Simulation summary

| Crystal | Space group | Method | Result | experiment |
|---|---|---|---|---|
| orthorhombic C2H6AlCl3Te | Pbcm | r2SCAN+rVV10 | nearest-neighbour C–H distance 1.09 Å; nearest-neighbour Al–Cl distance 2.13 Å; nearest-neighbour C–Te distance 2.14 Å | - |
| orthorhombic K2Fe2O(C2O4)2Cl2·4H2O | Fdd2 | r2SCAN+U+rVV10 | K 3p orbital occupancy per atom 6.0; potassium 3p band centre (filled states only, valence band top at zero) -10.69 eV; Fe 3d orbital occupancy per atom 5.7; iron 3d band centre (filled states only, valence band top at zero) -5.20 eV; H 1s orbital occupancy per atom 0.4; hydrogen 1s band centre (filled states only, valence band top at zero) -6.50 eV | - |
| cubic Cu3LiMnSe4 | P-43m | r2SCAN+SOC | Cu orbital moment for magnetization along the a axis 0.009 Bohr magnetons; Mn orbital moment for magnetization along the a axis 0.021 Bohr magnetons; Se orbital moment for magnetization along the a axis 0.007 Bohr magnetons | - |
| triclinic CeHf3O8 | P1 | hybrid DFT (HSE06) | theoretical band gap 3.67 eV | - |
| La2Pd2Pt4Si | I4/mmm | DFT (r2SCAN) | Pt 5d orbital occupancy per atom 9.0; band center ε_5d − EF of occupied Pt states -3.55 eV; Si 3p orbital occupancy per atom 2.9; band center ε_3p − EF of occupied Si states -4.53 eV | - |
| trigonal CaCoF6Pb | P-31c | r2SCAN+U shifted to the HSE06 gap | refractive index perpendicular to the c axis at 589 nm 1.60; refractive index along the c axis at 589 nm 1.58 | - |
| tetragonal AgGeMn2Te4 | I-42m | r2SCAN+rVV10 | Vzz at the Ge nucleus -0.59 ×10²¹ V/m²; EFG asymmetry parameter η at the Ge site 0.00; abs(CQ) for Ge 2.78 MHz; highest zero-field quadrupole resonance frequency of the Ge nuclei 0.463 MHz; Vzz at the Te nucleus 32.6 ×10²¹ V/m²; EFG asymmetry parameter η at the Te site 0.02 | - |
| monoclinic Ba4InIr3O12 | C2/m | DFT (r2SCAN) | Ba 5p orbital occupancy per atom 5.9; band center ε_5p − EF of occupied Ba states -12.06 eV; In 5s orbital occupancy per atom 0.5; band center ε_5s − EF of occupied In states -7.27 eV; In 5p orbital occupancy per atom 0.7; band center ε_5p − EF of occupied In states -5.13 eV | - |
| monoclinic AgCsO8Tc2 | C2/m | DFT (r2SCAN) | m*_DOS (electrons) 6.8 m_0; CB effective density of states at 300 K 4.5e+20 cm⁻³; energy difference between the first and second conduction bands 0.05 eV; effective mass of holes 6.6 m_0; m*_DOS,h 11 m_0; Nv at 300 K 9.4e+20 cm⁻³ | - |
| Ba3Ga2SnO8 | P-3m1 | DFT (r2SCAN) | average QTAIM atomic volume of Ba 23.4 Å³; average QTAIM atomic volume of Ga 8.7 Å³; average QTAIM atomic volume of Sn 9.6 Å³; average QTAIM atomic volume of O 14.9 Å³ | - |
| Sc2Ni3Zn4 | Fmmm | DFT (r2SCAN) | unscreened Drude ħω_p 3.79 eV; smallest principal Drude plasma energy ħω_p 2.68 eV; position of the lowest plasmon resonance 12.71 eV; plasmonic figure of merit −ε′/ε″ at 633 nm 0.51; percentage of solar radiation absorbed by an opaque slab 34 %; T_lum (film thickness 10 nm) 23 % | - |
| eta-Mn3N2 | - | DFT (r2SCAN) | largest spin magnetic moment in an atom-centered sphere 3.39 Bohr magnetons | ordered moment 3.4 μB (for Mn, 11 K, neutron powder diffraction) |